Zn2AsH (P4/mmm, #123)
functional: PBE
minimum optical phonon frequency ω_min at the Γ point (imaginary modes negative): -28.29 cm⁻¹

ZrVN (Pmn21, #31)
functional: MACE-MPA-0 (machine-learned potential)
minimum optical phonon frequency ω_min at the Γ point (imaginary modes negative): 51.17 cm⁻¹

scheelite-type NaO4I
functional: PBE
minimum optical phonon frequency ω_min at the Γ point (imaginary modes negative): 83.38 cm⁻¹
average electronic part of the relative permittivity: 3.114
long-wavelength index of refraction (isotropic average): 1.765
experimental value: refractive index = 1.743 (powder, at 589 nm, along c, grain immersion in white light)

anatase titanium(IV) oxide (I41/amd, #141), -3% biaxial (110) strain at constant perpendicular cell length
functional: Buckingham (force field)
minimum optical phonon frequency ω_min at the Γ point (imaginary modes negative): 214.5 cm⁻¹

ZrSiC2 (P3m1, #156)
functional: PET-OMat-S (machine-learned potential)
minimum optical phonon frequency ω_min at the Γ point (imaginary modes negative): 47.50 cm⁻¹

YScInN3 (I4mm)
functional: PBEsol
minimum optical phonon frequency ω_min at the Γ point (imaginary modes negative): 79.88 cm⁻¹

ScGaAl2N4 (Cm)
functional: MACE-MPA-0 (machine-learned potential)
minimum optical phonon frequency ω_min at the Γ point (imaginary modes negative): 148.0 cm⁻¹

ordered In0.5Ga0.5S, nanosheet, both in-plane lattice constants changed by -0.5%
functional: r2SCAN
minimum optical phonon frequency ω_min at the Γ point (imaginary modes negative): 56.98 cm⁻¹

TiSnAs2Se2 (Imm2, #44)
functional: MACE-MPA-0 (machine-learned potential)
minimum optical phonon frequency ω_min at the Γ point (imaginary modes negative): 14.90 cm⁻¹

CoCuAl (I4mm, #107)
functional: MACE-MPA-0 (machine-learned potential)
minimum optical phonon frequency ω_min at the Γ point (imaginary modes negative): 178.0 cm⁻¹

NiAs2 (Fm-3m)
functional: PBE
minimum optical phonon frequency ω_min at the Γ point (imaginary modes negative): 157.1 cm⁻¹

Rb2CaH4 (I4/mmm, #139), -3% biaxial (110) strain at constant perpendicular cell length
functional: r2SCAN
minimum optical phonon frequency ω_min at the Γ point (imaginary modes negative): 60.44 cm⁻¹

Ge2Si (C2/m, #12), at a pressure of 8 GPa
functional: GFN1-xTB (tight binding)
minimum optical phonon frequency ω_min at the Γ point (imaginary modes negative): 53.99 cm⁻¹

4H-carborundum, at a pressure of 2.5 GPa
functional: PET-MAD-S 1.6 (machine-learned potential)
minimum optical phonon frequency ω_min at the Γ point (imaginary modes negative): 191.1 cm⁻¹

marcasite-type ruthenium diphosphide, (100) in-plane biaxial strain of -3%
functional: CHGNet 0.3.0 (machine-learned potential)
minimum optical phonon frequency ω_min at the Γ point (imaginary modes negative): -125.8 cm⁻¹

V2WTa (Fm-3m, #225)
functional: PBE
minimum optical phonon frequency ω_min at the Γ point (imaginary modes negative): 145.9 cm⁻¹

ordered InP0.5Sb0.5 (P-4m2, #115)
functional: LDA
minimum optical phonon frequency ω_min at the Γ point (imaginary modes negative): 48.37 cm⁻¹

AlIn2GaAs4 (P-42m, #111), ε = +1.6% along [001], all other strain components zero
functional: r2SCAN
minimum optical phonon frequency ω_min at the Γ point (imaginary modes negative): 57.84 cm⁻¹

MnAs2O6 (P-31m, #162)
functional: PET-OMat-S (machine-learned potential)
minimum optical phonon frequency ω_min at the Γ point (imaginary modes negative): 158.0 cm⁻¹

Ga2AlAs2Sb (I-4m2, #119), +1% biaxial (001) strain at constant perpendicular cell length
functional: PET-MAD-S 1.6 (machine-learned potential)
minimum optical phonon frequency ω_min at the Γ point (imaginary modes negative): 70.76 cm⁻¹

Cd2AsCl (P3m1, #156), (0001) in-plane biaxial strain of -1.2%
functional: PBE
minimum optical phonon frequency ω_min at the Γ point (imaginary modes negative): 28.98 cm⁻¹

ordered W0.5Mo0.5O3 (P4/mmm, #123)
functional: SevenNet-0 (machine-learned potential)
minimum optical phonon frequency ω_min at the Γ point (imaginary modes negative): -230.4 cm⁻¹

ruthenium diboride (RuB2) (Pmmn, #59), ε = +2% along [001], all other strain components zero
functional: MACE-MPA-0 (machine-learned potential)
minimum optical phonon frequency ω_min at the Γ point (imaginary modes negative): 143.2 cm⁻¹

Mg2ZrSnO6 (Fm-3m, #225)
functional: rigid-ion Morse (force field)
minimum optical phonon frequency ω_min at the Γ point (imaginary modes negative): -245.0 cm⁻¹

ordered AlP0.5As0.5 (R3m, #160), (0001) in-plane biaxial strain of -1.5%
functional: PBEsol
minimum optical phonon frequency ω_min at the Γ point (imaginary modes negative): 83.18 cm⁻¹
average electronic part of the relative permittivity: 8.852

ordered Al0.5Ga0.5P (P-4m2, #115)
functional: rSCAN
minimum optical phonon frequency ω_min at the Γ point (imaginary modes negative): 130.9 cm⁻¹

ordered HgSe0.5Te0.5 (P-4m2, #115)
functional: PBE
minimum optical phonon frequency ω_min at the Γ point (imaginary modes negative): 18.31 cm⁻¹

Zr2SbN2 (I4/mmm), at 2 GPa
functional: PET-OMat-S (machine-learned potential)
minimum optical phonon frequency ω_min at the Γ point (imaginary modes negative): 50.63 cm⁻¹

TiNbMo2 (C2/m, #12), applied [001]–[010] shear of +3%
functional: PBE
minimum optical phonon frequency ω_min at the Γ point (imaginary modes negative): 158.9 cm⁻¹

gallium orthotantalate (GaTaO4) (I41/amd, #141)
functional: MACE-MPA-0 (machine-learned potential)
minimum optical phonon frequency ω_min at the Γ point (imaginary modes negative): 130.8 cm⁻¹

ZrTi2O6 (C2)
functional: PBEsol
minimum optical phonon frequency ω_min at the Γ point (imaginary modes negative): 49.54 cm⁻¹
average electronic part of the relative permittivity: 3.352
long-wavelength index of refraction (isotropic average): 1.831

HfZrS3Se (P3m1, #156), (0001) in-plane biaxial strain of +3.6%
functional: PBE+D3(BJ)
minimum optical phonon frequency ω_min at the Γ point (imaginary modes negative): 26.21 cm⁻¹